First-principles data

monoclinic GaAlO3 (space group C2/m); HSE06@PBE; calculated band gap 5.16 eV [measured: GaAlO3 (alloy, R-3c): band gap 6.45 eV (film, XPS energy-loss onset)]
Cd7S8Zn (space group P3m1), +0.8% biaxial strain in the (11-20) plane; HSE06@PBE; calculated band gap 2.11 eV